At the SOGGA level, Mg3Pd4Ga2 in P-3m1 (+2.4% biaxial strain in the (0001) plane, other dimensions held) shows a calculated band gap of 0.00 eV.

According to MACE-MPA-0 (machine-learned potential), BaGd2Se3 in C2/m has a bulk modulus of 58 GPa.

Experimentally, C10H8I2N2Pt (C2/c) at ambient pressure has a volume of 13.24 Å³/atom (295 K, diffraction). According to rVV10, C10H8I2N2Pt in C2/c (at 2 GPa) has a volume of 11.6 Å³ per atom.

At the HSE06 level, Ba2AgPd3Zn4 in C222 shows a volume of 22.2 Å³ per atom.

According to PBEsol, VPd6In in P4/mmm has a formation energy of -0.39 eV per atom.

According to MS2, B20 PdAl has a density of states within about 0.2 eV of the Fermi level of 0.264 states/eV per atom.

When Pd4S (P-421c) is measured, the formation enthalpy is -69.036 kJ/mol, or -0.1431 eV/atom (298 K). According to r2SCAN, Pd4S in P-42_1c has a formation energy of -0.21 eV per atom.

According to r²SCAN-L, NbWSi2C4 in P3m1 has a density of states within about 0.2 eV of the Fermi level of 0.342 states/eV per atom.

According to r²SCANh, MgAs4O8 in P-1 has a calculated band gap of 2.43 eV.

At the PBEsol level, Y4RuNi3 in I4/mmm (I4/mmm order with 42% unlike pairs) shows a density of states within about 0.4 eV of the Fermi level of 0.620 states/eV per atom and an energy relative to the P4/mmm order of 11.39 meV/atom.

According to PBEsol, TaMo2N3 in R32 has a bulk modulus of 371 GPa.

According to SCAN, UCdO4 in Cmmm (+1.6% uniaxial strain along [001]) has an energy relative to the unstrained cell of 3.339 meV/atom and a uniaxial stress, positive in tension of 4.215 GPa.

At the rSCAN level, MgHg2SSe2 in P3m1 shows a density of states within about 0.2 eV of the Fermi level of 0.340 states/eV per atom.

According to MACE-MPA-0 (machine-learned potential), Ta2WCo9 in R3m (+1.5% biaxial strain in the (10-10) plane) has a volume of 12.2 Å³ per atom.

At the PBEsol level, InGa3N4 in R3m (+1.5% shear strain between [0001] and [1-100]) shows a hole mass (harmonic mean over directions) of 0.309 m_e, an energy relative to the unstrained cell of 0.623 meV/atom and a shear stress of 1.080 GPa.

At the PBE level, La5Ni2Sn4 in Pbam shows a volume of 26.8 Å³ per atom.

At the PET-OMat-S (machine-learned potential) level, Co4Ag3 in I4/mmm (remark: without LO-TO splitting) shows a highest zone-center phonon of 244 cm⁻¹.

At the HSE06 level, Au6InSb in I4/mmm shows a volume of 19.2 Å³ per atom.

At the MS0 level, Al4InGaN2 in P-6m2 shows a volume of 13.4 Å³ per atom.

According to WC, GePb2 in P-3m1 has a density of states within about 0.4 eV of the Fermi level of 0.533 states/eV per atom.

According to PBEsol, Li2RaGeSe4 in I-42m has a formation energy of -1.12 eV per atom.

According to HSE06, MgSiS3 in C2/c has a calculated smallest direct gap of 3.131 eV.

At the r²SCAN+rVV10 level, HfSn3S6Se2 in P3m1 shows a lattice constant a of 3.694 Å, a lattice constant c of 24.15 Å, a density of 5.151 g/cm³ and a mean distance to the nearest neighbour of 2.598 Å.

At the HSE06 level, NbB2 in P6/mmm (on the lattice of WB2) shows an elastic constant C13 of 274.4 GPa, an elastic constant C33 of 468.5 GPa, an elastic constant C44 of 257.6 GPa, a Poisson's ratio (Hill average) of 0.237, a longitudinal speed of sound in a polycrystal of 9.679 km/s and a transverse speed of sound in a polycrystal of 5.679 km/s.

According to SevenNet-l3i5 (machine-learned potential), Co6Al in R-3 (at 6 GPa) has a volume of 11.0 Å³ per atom.

In the lab, Cs2NaYBr6 (Fm-3m) shows a volume of 36.12 Å³/atom (diffraction). According to PET-OMat-S (machine-learned potential), elpasolite Cs2NaYBr6 in Fm-3m has a volume of 38.0 Å³ per atom.

According to EV93, Fe3B in Pnma (+1.5% uniaxial strain along [001]) has a density of states within about 0.4 eV of the Fermi level of 0.780 states/eV per atom, a spin polarisation near the Fermi level of -20.49 % and a largest spin moment on one atom of 2.298 μB.

According to r2SCAN, HgCu8 in I4/mmm has a volume of 12.5 Å³ per atom.

According to r2SCAN, SrPdCu4 in P-6m2 (+0.75% biaxial strain in the (0001) plane) (remark: doubtful: the k-mesh, or the interpolation on it, may be too coarse) has a density of states within about 0.2 eV of the Fermi level of 0.286 states/eV per atom.

At the PBEsol level, Au4AgCuAl2 in R-3m (+4.5% shear strain between [11-20] and [1-100]) shows a density of states within about 0.2 eV of the Fermi level of 0.259 states/eV per atom, an energy relative to the unstrained cell of 4.480 meV/atom and a shear stress of 1.989 GPa.

According to PBEsol, AgCu2S2O10 in C2/m (-2% uniaxial strain along [010]) has a volume of 11.9 Å³ per atom.

At the PBEsol level, Hg2Cd2SeTe3 in P3m1 (remark: without LO-TO splitting) shows a highest zone-center phonon of 166 cm⁻¹.